{"compound": "Cd3Hg5S6Se2", "space_group": "P3m1", "method": "SG4", "theoretical VBM–CBM gap [eV]": 0.00}
{"compound": "Ga4AlP2Sb3", "space_group": "R3m", "system": "using the Ga4AlP2As3 cell parameters", "method": "HISS", "theoretical VBM–CBM gap [eV]": 0.80}
{"compound": "hexagonal zinc telluride", "space_group": "P6_3mc", "method": "HSE06", "theoretical VBM–CBM gap [eV]": 2.27, "measured": "ZnTe (P63mc): band gap = 2.3 eV (nanostructure, micro-photoluminescence of single nanowires at room temperature)"}
{"compound": "Cd2Mg5Se7", "space_group": "R3m", "method": "optB86b-vdW", "theoretical VBM–CBM gap [eV]": 1.60}
{"compound": "Rb2PbCd2Se4", "space_group": "C2/m", "system": "+2% uniaxial strain parallel to [010]", "method": "DD-RSH-CAM", "theoretical VBM–CBM gap [eV]": 2.41}
{"compound": "Ba2CoPdN", "space_group": "P4/mmm", "method": "LDA", "theoretical VBM–CBM gap [eV]": 0.00}
{"compound": "Cs2KI3", "space_group": "P-3m1", "method": "evGW@r2SCAN", "theoretical VBM–CBM gap [eV]": 6.92}
{"compound": "LuCuO2", "space_group": "P6_3/mmc", "method": "DD-RSH-CAM", "theoretical VBM–CBM gap [eV]": 4.90}
{"compound": "AgSrAs", "space_group": "P4/nmm", "method": "PBEsol", "theoretical VBM–CBM gap [eV]": 0.00}
{"compound": "Zr4Si2CN", "space_group": "P-3m1", "system": "-1.5% (0001) biaxial strain", "method": "HSE06", "theoretical VBM–CBM gap [eV]": 0.00}
{"compound": "SrCaMg3Ga", "space_group": "R3m", "method": "HSE06", "theoretical VBM–CBM gap [eV]": 0.00}
{"compound": "Nb3Au2", "space_group": "I4/mmm", "method": "AM05+SOC", "theoretical VBM–CBM gap [eV]": 0.00}
{"compound": "RbCs2As", "space_group": "Fm-3m", "method": "LDA", "theoretical VBM–CBM gap [eV]": 0.24}
{"compound": "MgCd2Nd", "space_group": "Fm-3m", "method": "r2SCAN", "theoretical VBM–CBM gap [eV]": 0.00}
{"compound": "Ba2TlTaO6", "space_group": "Fm-3m", "system": "-0.8% uniaxial strain parallel to [001]", "method": "PBEsol", "theoretical VBM–CBM gap [eV]": 2.57}
{"compound": "mercury(II) sulfide", "space_group": "Pmmn", "method": "HSE06", "theoretical VBM–CBM gap [eV]": 0.68, "measured": "HgS (cinnabar (alpha), P3121): band gap = 2.1 eV (direct)"}
{"compound": "In2Ga2Al2SbAs5", "space_group": "P1", "method": "SCAN0", "theoretical VBM–CBM gap [eV]": 1.99}
{"compound": "Pb6SnTe7", "space_group": "R-3m", "method": "HISS", "theoretical VBM–CBM gap [eV]": 1.10}
{"compound": "SrMgGa4", "space_group": "P-6m2", "method": "AM05", "theoretical VBM–CBM gap [eV]": 0.00}
{"compound": "Be4Si3CN8", "space_group": "C2", "method": "HSE06", "theoretical VBM–CBM gap [eV]": 4.91}
{"compound": "LiNbO3-type ZnTiO3", "space_group": "R3c", "system": "-0.8% uniaxial strain along [1-100]", "method": "HSE06", "theoretical VBM–CBM gap [eV]": 4.54, "measured": "unstrained ZnTiO3 (R-3): band gap = 3.06 eV"}
{"compound": "Sc2YN3", "space_group": "P21/m", "method": "r2SCAN", "theoretical VBM–CBM gap [eV]": 0.42}
{"compound": "plumbous oxide", "space_group": "Fm-3m", "method": "PBEsol", "remark": "doubtful: the gap is so narrow that the bands may be crossed or inverted", "theoretical VBM–CBM gap [eV]": 0.02, "measured": "PbO (α, P4/nmm): band gap = 1.96 eV (direct)"}
{"compound": "Pd2Sn2SeS5", "space_group": "Cm", "method": "HSE06", "theoretical VBM–CBM gap [eV]": 1.89}
{"compound": "KLuO2", "space_group": "P6_3/mmc", "method": "HSE06", "theoretical VBM–CBM gap [eV]": 5.33}
{"compound": "wurtzite BP", "space_group": "P63mc", "system": "-1% biaxial strain in the (0001) plane", "method": "M06-HF", "theoretical VBM–CBM gap [eV]": 5.24, "measured": "unstrained BP (adamantine, F-43m): band gap = 2.0 eV (300 K)"}
{"compound": "Ru2Rh", "space_group": "C2/c", "system": "using the Ru2Ni cell parameters", "method": "r2SCAN+rVV10", "theoretical VBM–CBM gap [eV]": 0.00}
{"compound": "Rb2KAu3Bi2", "space_group": "R-3m", "method": "HSE06", "theoretical VBM–CBM gap [eV]": 1.49}
{"compound": "Ir4NiAu", "space_group": "P4/mmm", "method": "HISS", "theoretical VBM–CBM gap [eV]": 0.00}
{"compound": "Sr3Fe2O5", "space_group": "Immm", "system": "at a pressure of 4 GPa", "method": "HSE06", "remark": "doubtful", "theoretical VBM–CBM gap [eV]": 1.00}
{"compound": "Sb2Al3N5", "space_group": "I-4m2", "system": "at a pressure of 3 GPa", "method": "HSE06", "theoretical VBM–CBM gap [eV]": 0.00}
{"compound": "Ti8Mo2NiPt", "space_group": "I4/mmm", "system": "-0.75% (100) biaxial strain", "method": "r2SCAN", "theoretical VBM–CBM gap [eV]": 0.00}